Simulation summary

monoclinic Ge₂Br₃Cl (P2₁)
functional: optB86b-vdW
V/N: 29.0 Å3/atom

monoclinic Te₆O₁₁Cl₂ (P2₁)
functional: r²SCAN+D4
V/N: 17.1 Å3/atom
lab value: Te6O11Cl2 (P21/m): volume = 16.12 Å³/atom (diffraction)

hexagonal KInCl₃F (P6̄c2)
functional: r2SCAN
V/N: 30.7 Å3/atom

orthorhombic Rb₇CaLu₆F₂₇ (Immm)
functional: r2SCAN
V/N: 19.8 Å3/atom

phase III KNO₃
functional: r2SCAN
V/N: 15.1 Å3/atom
lab value: volume = 15.92 Å³/atom (diffraction)

tetragonal Li₂Hg₃PbBi₄ (P4/mmm)
functional: PBEsol
V/N: 26.0 Å3/atom

BeCdSiP4 (I-4)
functional: r²SCAN+rVV10
V/N: 18.5 Å3/atom

monoclinic Si₆ICl₂ (C2/m)
functional: r²SCAN+rVV10
V/N: 24.8 Å3/atom

cubic ZrNb₇ (Im3̄m)
functional: r2SCAN
V/N: 18.5 Å3/atom

tetragonal BiAsO₄ (I4₁/a)
functional: PBEsol
V/N: 12.6 Å3/atom
lab value: volume = 12.58 Å³/atom (diffraction)

tetragonal Li₂MgSnTe₄ (I4̄)
functional: r2SCAN
V/N: 33.1 Å3/atom

rhombohedral KNaB₂O₄ (R32)
functional: r2SCAN
V/N: 12.7 Å3/atom